Computed values

PET-OMAD-S (machine-learned potential) run on Na₂CaHfTe₄ (sodium calcium hafnium telluride) in P2/m, No. 10, -1.6% biaxial strain parallel to (001) finished: E_strained − E_unstrained = 2.956 meV per atom, mean in-plane normal stress in the tension-positive convention = -0.998 GPa
M06-HF run on ordered Pb₂CdS₁.₅Se₁.₅ in C2/m, No. 12, +2.25% strain applied along the [010] axis finished: theoretical Eg = 5.57 eV
vdW-DF-C09 run on NiAu3 in P4/mmm finished: mean atomic volume = 15.4 Å3/atom
HSE06 hybrid DFT run on intermetallic ScPt₂Sn in P6₃/mmc, No. 194 finished: N(E) within ~0.2 eV of EF = 0.297 states/eV per atom
DFT (PBEsol) run on MgPd₅Se (magnesium palladium selenide) in P4/mmm, No. 123 finished: formation enthalpy = -0.43 eV/atom
r2SCAN+rVV10 run on AgNi₂AlO₄ (silver nickel aluminum oxide) in I4̄2m, No. 121 finished: largest on-site spin moment = 1.586 μ_B
rev-vdW-DF2 run on ordered AlTe₀.₅Se₀.₅ in R3m, No. 160 finished: formation enthalpy = -0.53 eV/atom
optB88-vdW run on InGa₂Si (indium gallium silicide) in Pmmm, No. 47, lattice fixed to that of InGa₂Al (remark: doubtful: the k-mesh, or the interpolation on it, may be too coarse) finished: N(E) within ~0.2 eV of EF = 0.430 states/eV per atom, average Fermi velocity = 9.669 10⁵ m/s
HSE06 hybrid DFT run on RbCa₂Cl₅ (rubidium calcium chloride) in Immm, No. 71, +3.6% shear deformation between [010] and [100] finished: lowest optical phonon frequency at Γ (imaginary shown as negative) = 31.17 cm-1
DFT-LDA run on YLu2Cd3 in P-3m1 finished: N(E) within ~0.4 eV of EF = 0.852 states/eV per atom
DFT (PBEsol) run on Cs₄RbCuO₂Se in P4/mmm, No. 123 (remark: without LO-TO splitting) finished: highest-frequency Γ mode without LO–TO splitting = 617 cm-1
DFT (PBEsol) run on Pb₂ZnSSe₂ in P3m1, No. 156 (remark: doubtful) finished: relative permittivity εr (electronic contribution, averaged over directions) = 8.582, mean long-wavelength refractive index = 2.929
rMS-RPBEl run on K2YbCl4 in I4/mmm finished: mean atomic volume = 34.2 Å3/atom
HSE06 hybrid DFT run on HfNb2Mo5 in I4/mmm finished: mean atomic volume = 16.5 Å3/atom
r2SCAN-L run on intermetallic ZrNiCuAl in P3̄m1, No. 164 finished: N(E) within ~0.2 eV of EF = 0.521 states/eV per atom, total energy with respect to the F4̄3m structure = -5.14 meV per atom
r2SCAN+D3(BJ)-ATM run on ScNbO4 in C2/m finished: conduction-band effective mass = 1.03 m0
r2SCAN meta-GGA run on Li2PdH6 in Fm-3m finished: lowest optical phonon frequency at Γ (imaginary shown as negative) = 22.24 cm-1, relative permittivity εr (electronic contribution, averaged over directions) = 4.243, mean long-wavelength refractive index = 2.060, refractive index difference ne − no = 0.000
DFT-LDA run on intermetallic Ta₄WV in P4/mmm, No. 123 finished: N(E) within ~0.2 eV of EF = 1.233 states/eV per atom
r2SCAN meta-GGA run on Na₂Cu₂ZrS₄ (sodium copper zirconium sulfide) in C2/m, No. 12 finished: a-axis lattice constant = 13.68 Å, b-axis lattice constant = 3.727 Å, unit-cell edge length c = 7.068 Å, ρ = 3.915 g/cm³, mean distance to the closest neighbouring atom = 2.455 Å, lattice parameter β (conventional cell) = 112.4 degrees; vs lab value: a = 13.657, b = 3.72, c = 7.025 Å (single crystal, 113 K, single-crystal X-ray diffraction, on the paper's own axes)
r2SCAN meta-GGA run on ordered In₀.₄Al₀.₆P₀.₄Sb₀.₆ in R3m, No. 160 (remark: doubtful: the gap is so narrow that the bands may be inverted) finished: conduction-band effective mass = 0.14 m0
PET-OMat-S (machine-learned potential) run on SrAl2P2 in R-3m finished: formation enthalpy = -0.73 eV/atom
HSE06 hybrid DFT run on intermetallic La₂Au₃Ag in Pmm2, No. 25, lattice fixed to that of La₂Au₃Cu finished: N(E) within ~0.2 eV of EF = 0.627 states/eV per atom
PET-OMat-S+D3(BJ) (machine-learned potential) run on Sr6ZrO8 in Fm-3m, at 6 GPa finished: mean atomic volume = 16.4 Å3/atom
rSCAN run on TiBiS₂ (titanium bismuth sulfide) in P6̄m2, No. 187 finished: magnetization M = 0.21 μB per atom